| compound | space group | case | functional | remark | computed band gap [eV] | experimental value |
|---|---|---|---|---|---|---|
| tetragonal Ti2NbZn | I4/mmm, No. 139 | - | r²SCAN | - | 0.00 | - |
| cubic CdSc2Se4 | Fd-3m, No. 227 | - | G0W0 with spin-orbit coupling | - | 1.71 | - |
| CdSbP | C2 | - | HSE06+D3 | - | 0.68 | - |
| HfSiO4 | I41/amd | - | DD-r²SCANH with spin-orbit coupling | - | 8.62 | HfSiO4 (amorphous): band gap = 6.0 eV |
| orthorhombic LaAlS3 | Pnma, No. 62 | - | HSE06 | - | 1.44 | - |
| trigonal MnSnTeO6 | P321, No. 150 | - | HSE06 | - | 2.43 | - |
| orthorhombic K2Cu5Te5 | Cmcm, No. 63 | - | r²SCAN+rVV10 | - | 0.00 | - |
| rhombohedral CdGa4Sb4Se | R3m, No. 160 | start: r²SCAN | GW (G0W0 from r²SCAN) | - | 0.62 | - |
| orthorhombic CaAg5In7 | Imm2, No. 44 | - | r²SCAN | - | 0.00 | - |
| AgCd2AlSe4 | I-42m | - | DD-RSH-CAM with spin-orbit coupling | - | 2.34 | - |
| orthorhombic AgNbO3 | Cmcm, No. 63 | - | HSE06 | - | 2.36 | AgNbO3 (phase not stated): band gap = 2.8 eV (approximate) |
| ThFeIr2 | P4/mmm | - | r²SCAN | - | 0.00 | - |
| orthorhombic CuGeO3 | Pmma, No. 51 | - | r²SCAN+U+rVV10 | - | 2.43 | optical gap = 3.5 eV (roughly, at an unstated temperature, from the absorption edge) |
| orthorhombic Na2PdS2 | Cmc21, No. 36 | - | r²SCAN | - | 1.20 | - |
| tetragonal InO | I4/mmm, No. 139 | start: r²SCAN | GW (G0W0 from r²SCAN) | - | 1.91 | - |
| rhombohedral CdAlBiTe | R3m, No. 160 | - | HSE06 | without spin-orbit coupling | 0.58 | - |
| gamma-Mg2SiO4 | - | - | r²SCAN | - | 5.96 | Mg2SiO4 (forsterite, Pnma): band gap = 8.4 eV (single crystal) |
| tetragonal Pb3TiO5 | P4mm, No. 99 | - | HSE06 | - | 2.33 | - |
| hexagonal Ca2CuZn2P3 | P63/mmc, No. 194 | - | DD-r²SCANH with spin-orbit coupling | - | 0.89 | - |
| rock-salt CaO | Fm-3m | - | evGW0 | - | 6.81 | band gap = 7.0 eV (NaCl type, approximate value) |
| triclinic Ca5Ge3O11 | P-1, No. 2 | - | HSE06 | - | 5.19 | - |
| tetragonal Ra2AgScO4 | P4/mmm, No. 123 | - | G0W0 with spin-orbit coupling | - | 3.35 | - |
| scheelite-type SrZnF4 | - | - | HSE06 | - | 7.68 | - |
| cubic Pr7ZrNi8Bi8 | F-43m, No. 216 | - | HSE06 | 4f levels left out | 0.00 | - |
| orthorhombic CuGaSeS | I212121, No. 24 | - | HSE06 | - | 1.79 | CuGaSeS (I-42d): optical gap = 1.92 eV (absorption) |
| SrAuO2 | C2/m | - | G0W0 with spin-orbit coupling | - | 3.13 | - |
| monoclinic Ag2ZnSnSeS3 | Cm, No. 8 | - | HSE06 | - | 1.12 | - |
| monoclinic SiBr2F2 | C2/c, No. 15 | - | HSE06 | - | 6.25 | - |
| monoclinic Ta18RhGe11 | C2, No. 5 | ISPIN = 1 | r²SCAN | - | 0.00 | - |
| AgZn3InS5 | P1 | - | HSE06 | - | 2.40 | - |
| rhombohedral Cs4CaF6 | R-3c, No. 167 | - | HSE06 | - | 7.63 | - |
| CdC5N4H5Cl3 | P21/c | - | r²SCAN+rVV10 | - | 2.32 | - |